HSE06 hybrid DFT run on Ba₂CdB₂O₆ (C2/m), +3% uniaxial strain along [010], other dimensions held finished: calculated bandgap = 4.95 eV
CAM-B3LYP run on La₂Zr₂O₅Te₂ (I4/mmm), at 3 GPa finished: calculated direct band gap = 4.269 eV
HSE06 hybrid DFT run on SrBi₂HfO₆ (R3), at 3 GPa finished: ΔV/V_0 = -5.538 %
r2SCAN meta-GGA run on Re2NiSn3 (Cmmm) finished: mean density of states in a window of roughly ±0.4 eV centred on E_F = 0.478 states/eV per atom, maximum phonon frequency at Γ (simulation cell) = 221.4 cm-1
PET-OMat-S (machine-learned potential) run on Nb₃Co₂Ga₃ (P6̄2m) finished: formation energy from the elements = -0.23 eV per atom
PET-OMat-S+D3(BJ) (machine-learned potential) run on CoPS (P2₁3) finished: mean atomic volume = 12.7 Å^3/atom
HSE06 hybrid DFT run on Mg2PbSnSe4 (Pmm2) finished: calculated bandgap = 1.13 eV
r2SCAN meta-GGA run on LaIrAl5 (P4/mmm) finished: a-axis length = 4.364 Å, c-axis lattice parameter = 7.109 Å, theoretical density = 5.716 g/cm³, nearest-neighbor distance averaged over all atoms = 2.707 Å
GGA-PBEsol run on MgCdHg₂Se₄ (P3m1) (remark: without LO-TO splitting) finished: highest-frequency Γ mode without LO–TO splitting = 279 cm-1
MACE-MPA-0+D3(BJ) (machine-learned potential) run on ScBi₃Se₄Te₂ (Cm) finished: K_0 = 29 GPa
PBEsol+D3(BJ) run on LaAgMg₃In₂ (P4̄m2) finished: formation energy from the elements = -0.24 eV per atom
GGA-PBEsol run on Ta₃CrMo₂ (P4/mmm) (remark: without LO-TO splitting) finished: highest-frequency Γ mode without LO–TO splitting = 268 cm-1
r2SCAN+D3(BJ) run on NaBrF₂ (P6₃/mmc) finished: formation energy from the elements = -1.87 eV per atom
rev-vdW-DF2 run on LiGaS₂ (I4̄2d) finished: mean atomic volume = 20.2 Å^3/atom [measured: LiGaS2 (Pna21): volume 20.01 Å³/atom (diffraction)]
DFT-LDA run on NiPTe (P3m1) finished: mean atomic volume = 17.1 Å^3/atom
HSE06+D3(BJ) run on TiZr₂S₂Se₄ (C2/m) finished: calculated direct band gap = 0.967 eV
HSE06 hybrid DFT run on cubic double perovskite Sr₂AlTaO₆ finished: calculated bandgap = 5.27 eV
r2SCAN meta-GGA run on Ba₃Mg₃AsP₂H₃ (R3) finished: calculated direct band gap = 2.578 eV
HSE06 hybrid DFT run on SnGe₅ (Imm2) finished: mean atomic volume = 24.8 Å^3/atom
r2SCAN meta-GGA run on LaNi2PC (Cmcm) finished: mean density of states in a window of roughly ±0.2 eV centred on E_F = 0.778 states/eV per atom
GGA-PBEsol run on CaHOF (R3m), -0.8% biaxial strain in the (0001) plane (remark: without LO-TO splitting) finished: highest-frequency Γ mode without LO–TO splitting = 3453 cm-1
PET-OMAD-S (machine-learned potential) run on In₃GaAs₂P₂ (Pmm2) finished: formation energy from the elements = -0.23 eV per atom
DFT-LDA run on Y2AgO2 (I4/mmm) finished: formation energy from the elements = -2.73 eV per atom
r2SCAN meta-GGA run on Ra₂ZnSO₆ (Fm3̄m) (remark: doubtful: two programs disagree under PBEsol) finished: min. optical phonon freq. at Γ (imag. as negative) = -152.1 cm-1
SevenNet-0+D3(BJ) (machine-learned potential) run on YLuPSbO₈ (I4̄m2) finished: min. optical phonon freq. at Γ (imag. as negative) = 75.78 cm-1
PET-OMat-S+D3(BJ) (machine-learned potential) run on NaAg2ScCl6 (R-3), -1% uniaxial strain along [1-100] finished: mean atomic volume = 23.4 Å^3/atom
HSE06 hybrid DFT run on SrVP2O8 (C2/m) finished: magnetic moment = 0.08 μ_B/atom
PBEsol+U run on AgMn₂InTe₄ (I4̄2m), +1.5% biaxial strain in the (001) plane finished: magnetic moment = 0.00 μ_B/atom
GGA-PBEsol run on HfNiPtPd (Pmmm) finished: formation energy from the elements = -0.84 eV per atom
MACE-MPA-0 (machine-learned potential) run on Hf₃VSi₂ (Cmmm) finished: mean atomic volume = 17.3 Å^3/atom
GGA-PBEsol run on Sc₂SnSe₄ (Fd3̄m), on the lattice of Sc2GeSe4 finished: calculated direct band gap = 0.617 eV
r2SCAN meta-GGA run on La₃Te₂S (P3̄m1), at 2 GPa finished: mean density of states in a window of roughly ±0.2 eV centred on E_F = 0.653 states/eV per atom, free-carrier plasma energy in the ab plane = 3.644 eV, ⟨ρλ⟩ (orientational average) = 17.76 10⁻¹⁶ Ω m², in-plane ρ_0 × λ (⊥ c) = 19.50 10⁻¹⁶ Ω m², ρ_0 × λ (∥ c) = 15.07 10⁻¹⁶ Ω m²